In experiments on GeFe2O4 (Fd-3m), the ordered moment is 4.05 μB (for Fe, 1.8 K, neutron powder diffraction). Within MS2, GeFe2O4 (space group I41/amd) is found to have a density of electronic states g(E) within roughly 0.4 eV on either side of the Fermi level of 0.236 states/eV per atom, a DOS spin polarization near E$_F$ of -97.80 % and a maximum spin magnetic moment on a single atom of 3.604 Bohr magnetons.
Cu replacing Li in tetragonal LiFeP (space group P4/nmm) (dopant: Cu, 12.5%) was studied in DFT (r2SCAN), where its density of electronic states g(E) within roughly 0.4 eV on either side of the Fermi level equals 0.553 states/eV per atom.